Calculated properties

formula; symmetry; case; theory; remark; result; experimental value
monoclinic C₁₀H₄Bi₂S₂; No. 14; +1% biaxial strain in the (001) plane; rVV10; -; average volume per atom 14.6 Å³ per atom; -
tetragonal lithium thiogallate; No. 122; -; DFT-r2SCAN; -; calculated minimum vertical band gap 3.644 eV; LiGaS2 (Pna21): optical gap = 4.02 eV (at 80 K, from a Tauc plot of absorption, on a single crystal)
orthorhombic CrFePt₂; No. 51; -; PBEsol+DMFT; -; "maximum long-time d-shell magnetic moment in the paramagnetic phase 2.134 Bohr magnetons; maximum short-time (τ = 0) d-shell moment 2.563 Bohr magnetons"; -
monoclinic GeHfN₂O; No. 9; -; PET-MAD-S 1.6+D3(BJ) (machine-learned potential); -; average volume per atom 16.8 Å³ per atom; -
SnGe3Si6; Imm2; -; MACE-MPA-0 (machine-learned potential); -; bulk modulus K 72 GPa; -
AgCo3Al4; P4/mmm; -; DFT-PBEsol; -; bulk modulus K 159 GPa; -
trigonal Ni₄PtRh₅; No. 156; -1.2% uniaxial strain along [0001]; DFT-HSE06; -; calculated band gap Eg 0.00 eV; -
cubic CPuRu₃; No. 221; -; DFT-PBEsol; -; lowest zone-centre optic mode frequency (negative when imaginary) 112.7 1/cm; -
orthorhombic lead(II) oxide; -; -; rev-vdW-DF2; -; calculated minimum vertical band gap 2.209 eV; PbO (P4/nmm): smallest direct gap = 2.84 eV (300 K, optical absorption)
rhombohedral Ga₂Ru₃V₃; No. 160; -; DFT (LDA); doubtful: the average over energy may be far from the value at the Fermi level itself, and can even change the other way; density of states N(E) averaged over approximately EF ± 0.2 eV 0.686 states/eV per atom; -
hcp Al; P63/mmc; -0.8% uniaxial strain along [0001]; DFT-HSE06; -; calculated band gap Eg 0.00 eV; unstrained Al (Fm-3m): band gap = 0 eV (a metal, no gap)
cubic potassium hexafluoroaluminate; No. 225; started as Immm; G0W0+BSE; -; "Eb (lowest direct exciton) 1.741 eV; index of refraction n at a wavelength of 589 nm accounting for electron-hole attraction 1.391"; K3AlF6 (I41/a): refractive index = 1.377 (at 589 nm)